First-principles data

ZnCs2Ge3S8 (space group P2_1/c); rev-vdW-DF2 (remark: it relaxed far from the starting structure); mean atomic volume: 27 Å³/atom; vs observed: volume = 27.55 Å³/atom (293 K, diffraction)
tetraindium triselenide (space group Pnnm); LAK; mean atomic volume: 32 Å³/atom
Cu2ZnGeSe4 (space group I-4); optB88-vdW; mean atomic volume: 23 Å³/atom; vs observed: Cu2ZnGeSe4 (I-42m): volume = 21.73 Å³/atom (diffraction)
ZnYCsSe3 (space group Cmcm); GGA-PBE; mean atomic volume: 31 Å³/atom; vs observed: volume = 29.82 Å³/atom (153 K, diffraction)
cesium thiocyanate (space group Pnma); revPBE+D3; mean atomic volume: 28 Å³/atom; vs observed: volume = 26.31 Å³/atom (diffraction)
cubic double perovskite TaYbBa2O6; r²SCAN; mean atomic volume: 15 Å³/atom; vs observed: volume = 14.77 Å³/atom (diffraction)
CZTS (space group I-4); HSE06+D3; mean atomic volume: 19 Å³/atom; vs observed: volume = 20.02 Å³/atom (293 K, diffraction)
β-Pt3Nb; revTPSS; mean atomic volume: 15 Å³/atom; vs observed: volume = 15.35 Å³/atom (diffraction)
indium(I) bromide (space group Cmcm); r²SCAN; mean atomic volume: 33 Å³/atom; vs observed: volume = 32.67 Å³/atom (diffraction)
Y-124 (Y124); r2SCAN0; mean atomic volume: 13 Å³/atom; vs observed: volume = 13.49 Å³/atom (295 K, diffraction)
CdCu2SiS4 (space group Pmn2_1); rVV10; mean atomic volume: 20 Å³/atom; vs observed: volume = 19.24 Å³/atom (diffraction)
potassium hexaboride (space group Pm-3m); vdW-DF3-opt2; mean atomic volume: 11 Å³/atom
Zn2SiO4 (space group R-3); PBE+D3; mean atomic volume: 13 Å³/atom; vs observed: volume = 12.52 Å³/atom (diffraction)
Mo3Ni2O8 (space group P6_3mc); HSE06+D3 (remark: D3 may have made this false); mean atomic volume: 11 Å³/atom
cesium arsenide (space group P6_3cm); vdW-DF2; mean atomic volume: 53 Å³/atom; vs observed: volume = 46.77 Å³/atom (293 K, diffraction)
o-terbium manganite; HSE06+D3; mean atomic volume: 11 Å³/atom; vs observed: volume = 11.49 Å³/atom (diffraction)
AlNb4C3 MAX phase; AM05; mean atomic volume: 13 Å³/atom
chalcopyrite silver aluminium sulfide; revPBE+D3; mean atomic volume: 21 Å³/atom; vs observed: volume = 20.80 Å³/atom (diffraction)
niobium pentafluoride (space group C2/m); GGA-PBEsol (remark: it relaxed far from the starting structure); mean atomic volume: 19 Å³/atom; vs observed: volume = 14.72 Å³/atom (diffraction)
tantalum nickel sulfide (space group Cmcm); PBE+U; mean atomic volume: 23 Å³/atom
orthorhombic erbium orthoferrite; r2SCAN0; mean atomic volume: 11 Å³/atom; vs observed: volume = 11.15 Å³/atom (diffraction)
Mo2C (space group Pbcn); DFT-LDA; mean atomic volume: 12 Å³/atom
MnCoNiLi3O6 (space group C2); r2SCAN0; mean atomic volume: 8 Å³/atom
graphite (carbon) (space group P6_3/mmc); GGA-PBE (remark: it relaxed far from the starting structure); mean atomic volume: 12 Å³/atom; vs observed: volume = 8.82 Å³/atom (diffraction)